DFT results

With r²SCAN, we obtain for Mn2B (I4/mcm, #140) (at 8 GPa) a mean atomic volume of 8 Å³ per atom. Measurements on Mn2B (I4/mcm) at ambient pressure find a volume of 9.29 Å³/atom (diffraction).

With PET-OMat-S (machine-learned potential), we obtain for Pd4AgAu2 (C2) (Imm2 order) a mean atomic volume of 16 Å³ per atom.

With optB88-vdW, we obtain for GeSi6C6Sn (R3m, #160) a mean atomic volume of 13 Å³ per atom.

With MACE-MPA-0 (machine-learned potential), we obtain for V5Ga4 (I4/mmm, #139) (+1.5% biaxial strain in the (001) plane) a mean atomic volume of 14 Å³ per atom.